Within HSE06, the (010) surface of PbCdOCl2 (P21/c) (6.0 Å film) is found to have a calculated minimum vertical band gap of 4.728 eV.
Within optPBE-vdW, a (100) slab of CdZn4S3Te2 (Imm2) (thickness t = 8.1 Å) is found to have a calculated minimum vertical band gap of 1.394 eV.
A sheet of platinum disulfide (PtS2) (R-3m) (1 monolayer) was studied in GW (G0W0 from r²SCAN), where its calculated minimum vertical band gap equals 3.415 eV.
lithium antimonate (LiSbO3) (R-3c) was studied in LDA, where its calculated minimum vertical band gap equals 2.352 eV.
Within PBEsol, NaPSe3 (C2/m) is found to have a calculated minimum vertical band gap of 1.360 eV.
Within HSE06, a (100) slab of ordered Cd0.6Hg0.4Te (Imm2) (thickness t = 9.2 Å) is found to have a calculated minimum vertical band gap of 1.748 eV.
Within r²SCAN+rVV10, a (100) slab of Li2AgAsS4 (I-42m) (thickness t = 11.1 Å) is found to have a calculated minimum vertical band gap of 1.597 eV.
Ga2AlP3 (C2) was studied in HSE06@PBE, where its calculated minimum vertical band gap equals 2.310 eV.
Within SOGGA, a (11-20) film of HgGeS (about 9 Å thick) is found to have a calculated minimum vertical band gap of 0.923 eV.
Within evGW0@r²SCAN, HgTeSe2 (C2/m) is found to have a calculated minimum vertical band gap of 1.245 eV.
Within HSE06, a (11-20) slab of Cd2SnS2Se (P3m1) (thickness t = 4.0 Å) is found to have a calculated minimum vertical band gap of 2.937 eV.
The (11-20) surface of CdHgTe2 (P3m1) (11.5 Å film) was studied in HSE06, where its calculated minimum vertical band gap equals 1.596 eV.
The (11-20) surface of CdHg2Zn2S5 (R3m) (6.0 Å film) was studied in HSE06, where its calculated minimum vertical band gap equals 2.481 eV.
Within HSE06, a (010) slab of SrAu2SiSe4 (I222) (thickness t = 7.7 Å) is found to have a calculated minimum vertical band gap of 2.485 eV.
Within PBEsol, the (110) surface of Rb2Te5 (C2/m) (20.2 Å film) is found to have a calculated minimum vertical band gap of 0.683 eV.
A (11-20) slab of CeTi2O6 (P-31m) (thickness t = 10.1 Å) was studied in PBEsol, where its calculated minimum vertical band gap equals 1.738 eV. Measurements on bulk CeTi2O6 (C2/m) find a band gap of 2.7 eV.
The (100) surface of AuAsO4 (I-4) (15.1 Å film) was studied in HSEsol+SOC, where its calculated minimum vertical band gap equals 3.356 eV.
Within HLE16, a (010) slab of Cs2TlAs (Amm2) (thickness t = 5.6 Å) is found to have a calculated minimum vertical band gap of 0.776 eV.
Within HSE06, a (100) slab of GaAlBAs3 (Imm2) (thickness t = 7.5 Å) is found to have a calculated minimum vertical band gap of 1.420 eV.
A (100) slab of Ba2SbSnP (P21/m) (thickness t = 22.1 Å) was studied in HSE06, where its calculated minimum vertical band gap equals 0.639 eV.
A (001) slab of titanium dioxide (TiO2) (Pnma) (thickness t = 9.0 Å) was studied in PBEsol, where its calculated minimum vertical band gap equals 2.831 eV. In the lab, bulk TiO2 (anatase, I41/amd) shows a smallest direct gap of 3.98 eV (experiment quoted from earlier work).
Within BLYP, a (100) slab of MgH2OCl2 (Pnma) (thickness t = 13.2 Å) is found to have a calculated minimum vertical band gap of 5.279 eV.
Within HSE06, a (010) slab of AuSnSbTe3 (P21/m) (thickness t = 6.4 Å) is found to have a calculated minimum vertical band gap of 0.964 eV.
Within TASK, a (110) slab of NaAuC2 (P4/mmm) (thickness t = 13.1 Å) is found to have a calculated minimum vertical band gap of 2.299 eV.
A (11-20) slab of YLuO3 (R3c) (thickness t = 8.5 Å) was studied in r²SCAN+D3(BJ), where its calculated minimum vertical band gap equals 3.727 eV.
Within HISS+SOC, a (11-20) slab of Cd2Zn2Se3Te (R3m) (thickness t = 10.5 Å) is found to have a calculated minimum vertical band gap of 2.258 eV.
InGa2AlO6 (C2/c) was studied in HISS, where its calculated minimum vertical band gap equals 5.025 eV.
A (10-11) slab of Ca2PbBr6 (P-31m) (thickness t = 9.0 Å) was studied in PBEsol+D3, where its calculated minimum vertical band gap equals 3.462 eV.
Within sX-LDA, Th2NSbO (I-4m2) is found to have a calculated minimum vertical band gap of 0.718 eV.
KNa2P (Pmmn) was studied in HSE12, where its calculated minimum vertical band gap equals 1.082 eV.
A (100) slab of orthorhombic calcium metaplumbate (thickness t = 5.9 Å) was studied in HISS, where its calculated minimum vertical band gap equals 2.841 eV.
Within HISS, the (110) surface of Rb2KRhF6 (Fm-3m) (9.4 Å film) is found to have a calculated minimum vertical band gap of 5.506 eV.